DFT results

* Nb3Rh (space group Cmcm): PET-OMat-S (machine-learned potential) ΔHf -0.19 eV per atom
* BiOF (space group P3m1): r²SCAN+D3(BJ) ΔHf -1.68 eV per atom
* Mn₄Pd₃Ni (space group I4/mmm), in the Mn₄Co₃Ni lattice: HSE net magnetization 2.33 μB per atom
* β-MnO₂: GGA-PBEsol net magnetization 0.00 μB per atom
* LuAgO₂ (space group P6₃/mmc): MACE-MPA-0 (machine-learned potential) ΔHf -2.51 eV per atom
* wurtzite-derived BeSiN₂, uniaxial [010] strain of -1.6%: GGA-PBEsol longest N bond length in the first coordination shell 1.775 Å, mean transverse strain ε_trans 0.278 %
* MgHg₂S₃ (space group Cc), uniaxial [010] strain of +2.4%: HSE longest S bond length in the first coordination shell 2.573 Å, mean transverse strain ε_trans -0.843 %
* MgGeO₃ ilmenite, uniaxial [11̄00] strain of -1%: HSE computed bandgap 6.05 eV; vs expt.: unstrained MgGeO3 (Pbca): optical gap = 5.68 eV (polycrystal, 295 K, diffuse reflectance)
* C₂H₇ClN₄O₅ (space group P2₁/c), at 4 gigapascals: HSE06+D3(BJ) lowest ω_opt(Γ) (< 0 if imaginary) 67.52 cm^-1
* Sc3Ir2Ag3 (space group P-62m): MACE-MPA-0 (machine-learned potential) polycrystalline shear modulus in the Voigt-Reuss-Hill approximation 36.73 GPa, VRH-averaged elastic modulus E 97.16 GPa, single-crystal elastic constant C11 145.8 GPa, single-crystal elastic constant C12 68.40 GPa, single-crystal elastic constant C13 67.48 GPa, single-crystal elastic constant C33 125.4 GPa
* AuLi4 (space group I4/m): GGA-PBEsol DOS within ~0.2 eV of EF 0.360 states/eV per atom, polycrystalline shear modulus in the Voigt-Reuss-Hill approximation 12.91 GPa, VRH-averaged elastic modulus E 33.97 GPa, single-crystal elastic constant C11 44.98 GPa, single-crystal elastic constant C12 21.75 GPa, single-crystal elastic constant C13 24.19 GPa
* TiTa₅Ge₃ (space group R3): r²SCAN+SOC DOS within ~0.2 eV of EF 0.417 states/eV per atom